First-principles data

Compound	Space group	System	Method	Result	lab value
manganese(II) selenide (MnSe)	#129	-	r²SCAN+rVV10	ρ 4.80 g cm⁻³; energy above the convex hull of competing phases 54 meV atom⁻¹; atomization energy per atom 3.96 eV per atom	MnSe (Fm-3m): density 5.59 g/cm³; MnSe (α, Fm-3m): cohesive energy 697.9 kJ/mol, or 3.617 eV per atom (0 K, mass spectrometry)
IrCr3O8	#65	-	DFT (r2SCAN)	magnetization M 0.4 μ_B/atom	-
VLiK2O4	#20	-	DFT (r2SCAN)	ρ 2.68 g cm⁻³; energy above the convex hull of competing phases 31 meV atom⁻¹; atomization energy per atom 4.83 eV per atom	-
GdClF	#160	-	r²SCAN+rVV10	formation energy -3.0 eV per atom	-
PbPt2Y2	#127	-	DFT (PBE)	magnetization M 0.0 μ_B/atom	-
rhombohedral Bi2Te3	R-3m	start: HSE06	G0W0 from HSE06	minimum direct G0W0 band gap (HSE06 starting point) 0.93 eV; smallest vertical gap relative to the band gap Eg, both from HSE06-based G₀W₀ 0.00 eV	smallest direct gap 0.18 eV
AsHBrCl7	#2	-	r²SCAN+rVV10	formation energy -0.5 eV per atom	-
kagome Fe3Sn2	R-3m	-	DFT (r2SCAN)	maximum local moment m_max 2.63 μB; saturation magnetisation μ_0M_s 1.04 T; absolute spin polarisation at the Fermi level 23 %; lowest energy among non-FM spin configurations, referenced to FM 10 meV per magnetic atom	ordered moment 2.1 μB (single crystal, for Fe, 5 K, saturation magnetization per Fe), net moment 1.26 μB/atom (roughly, at 5 K, by magnetometry, on a single crystal)
Cs2Se5	P212121	no spin	r²SCAN+rVV10	ρ 4.38 g cm⁻³; atomization energy per atom 2.87 eV per atom	-
AlLiK2F6	#186	-	r²SCAN0	atomic volume 12 Å^3/atom	AlLiK2F6 (Fm-3m): volume 12.06 Å³/atom (diffraction)
KRhZn4	P4/mmm	-	DFT (r2SCAN)	formation energy 0.0 eV per atom	-
uranium pentoxide (U2O5)	#8	-	r²SCAN+U	maximum local moment m_max 1.63 μB; saturation magnetisation μ_0M_s 0.19 T; lowest energy among non-FM spin configurations, referenced to FM -2 meV per magnetic atom	-